Computed values

Compound; Space group; expt.; Theory; Calculated bandgap [eV]
CdZn3Se4; P-43m; CdZn3Se4 (alloy, F-43m): band gap 2.46 eV (film, 15 K, photoluminescence); r²SCAN+rVV10; 1.6
trigonal ScZn₂CuO₄; No. 164; -; hybrid DFT (HSE06); 2.8
orthorhombic TiAg₂S₃; No. 64; -; hybrid DFT (HSE06); 1.0
tetragonal CaCsAs; No. 129; -; DFT (r2SCAN); 2.0
monoclinic ZrLuF₇; No. 4; -; hybrid DFT (HSE06); 8.4
Zr2Ru4PbSn; P4/mmm; -; hybrid DFT (HSE06); 0.3
trigonal Ac₂O₂Te; No. 164; -; DD-r²SCANH with spin-orbit coupling; 2.2
tetragonal CaNa₃Cs₄SbTe₃; No. 129; -; hybrid DFT (HSE06); 2.4
cubic Sc₂NiMgTe₄; No. 227; -; r²SCAN+rVV10; 0.0
Sr16LaZr7O32; P-1; -; r²SCAN0; 2.1
Ag31(TeI)(SO4)8Te7; P1; -; r²SCANh; 1.8
monoclinic TiSe₂S; No. 11; -; hybrid DFT (HSE06); 0.9